TaNbS5 in I4mm / GGA-PBEsol / D(E) averaged from about 0.2 eV below to about 0.2 eV above EF: 0.459 states/eV per atom
ordered Cd0.5Zn0.5O in Pmc2_1 / GGA-PBE (remark: doubtful: the gap is so narrow that the bands may be crossed or inverted) / calculated minimum vertical band gap: 0.077 eV
ordered ZrAs1.25P0.75 in Pm / DFT-LDA / formation energy from the elements: -0.98 eV/atom
BaCaTi2O6 in Fm-3m / DFT-LDA / minimum optical phonon frequency ω_min at the Γ point (imaginary modes negative): -145.4 cm-1
ordered Hf0.5Zr0.5NbSi2 in Pmm2 / MACE-MPA-0 (machine-learned potential) / average volume per atom: 16.8 Å^3/atom
t-HfO2, (110) in-plane biaxial strain of -3% / revPBE / average volume per atom: 11.0 Å^3/atom [experiment: unstrained HfO2 (P21/c): volume = 11.53 Å³/atom (diffraction)]
beta-Si3N4 / GGA-PBE / relative energy E_rel (reference: P31c structure): -0.01 meV per atom
GeSb2Te4, freestanding sheet, biaxial in-plane strain ε = +2% / GGA-PBE / mean nearest-neighbour (NN) spacing: 3.003 Å / height difference Δz between the highest and lowest atoms: 10.93 Å / shortest Ge–X distance (X in the first shell): 2.857 Å / longest Ge–X distance (X = first-shell neighbor): 2.857 Å